Simulation summary

With PBEsol, we obtain for Sn4P4IBr3 (space group P1) an atomic volume of 28 Å^3/atom.

With r²SCAN, we obtain for hexagonal NbSiC₂ (space group P6₃mc) a mean density of states in a window of roughly ±0.4 eV centred on EF of 0.384 states/eV per atom.

Calculations on the monoclinic Sc₂InN₃(100) surface (space group C2/m) (9.6 Å thick film) with PBEsol yield a conduction band minimum below the vacuum level of 3.9 eV.

With SevenNet-l3i5 (machine-learned potential), we obtain for orthorhombic HfGeO₄ (space group Cmmm) an atomic volume of 11 Å^3/atom. In experiments on HfGeO4 (I41/a), the volume is 10.34 Å³/atom (diffraction).

Calculations on the (010) surface of YNbO4 (space group P2/c) (10.8 Å film) with revPBE yield a conduction band minimum below the vacuum level of 3.7 eV.

With r²SCAN, we obtain for N_{O} (site 4 of 4) in orthorhombic ordered Ba₀.₅Sr₀.₅TiO₃ (space group Amm2) (16.7% N-doped) a total magnetization of the cell of 1 μB and a largest on-site spin moment of 0.634 μB.

With LDA, we obtain for HfZrGe2O8 (space group I-4m2) a density of 6.579 g/cc, a mean nearest-neighbor separation of 1.808 Å, a cell parameter a of 6.634 Å, a length of lattice vector c of 6.228 Å and a mean separation ⟨d⟩ between germanium and its 4 closest neighbors of 1.751 Å.

Calculations on the (001) surface of CuTaS3 (space group Pnma) (5.8 Å film) with PBEsol yield a mean nearest-neighbor separation of 2.254 Å, a film thickness (nucleus to nucleus) of 3.788 Å and a minimum interatomic distance of 2.241 Å.

Calculations on the (11-20) surface of wurtzite CuCl (space group P63mc) (7.5 Å film) with rVV10 yield a calculated direct band gap of 1.345 eV. Experiment gives bulk CuCl (F-43m) a band gap of 3.4 eV (0 K).

Calculations on P_{C} in wurtzite SiC (1 out of 24) with BLYP (remark: doubtful) yield a total magnetization of the cell of 0.008 μB and a largest on-site spin moment of 0.000 μB.

Calculations on a free-standing 2D crystal of monoclinic ordered As₂S₁.₅Se₁.₅ (space group Cm) (1-layer slab) with PBE+D3(BJ) yield a conduction band minimum below the vacuum level of 4.4 eV.

With PBE+D3(BJ), we obtain for trigonal HfSSe (space group P3m1) a cell parameter a of 3.662 Å and a length of lattice vector c of 17.74 Å.

Calculations on the cubic Na₃PS₄(001) surface (6.9 Å thick film) with PBE+D3(BJ) (remark: doubtful: it includes the strain energy of another functional's geometry) yield an E_surf of 0.5 J m⁻².

With r2SCAN+rVV10, we obtain for La substituting for Ba (5-fold site) in Ba5Al5Pb (space group P-6m2) (1 in 15) (remark: doubtful: it includes the strain energy of another functional's geometry) a ΔE_sub of -0.3 eV.

With PBE, we obtain for a neutral Al vacancy (site 1 of 2) in Ga2AlN3 (space group P3m1) (36-atom cell) an average outward movement of the atoms coordinating the defect site of 0.293 Å and a largest host-atom relaxation distance of 0.304 Å.

Calculations on neutral Cᵢ in monoclinic HfZr₄CN₄ (space group Cm) (30 atoms per supercell) with PBE yield a largest host-atom relaxation distance of 1.358 Å.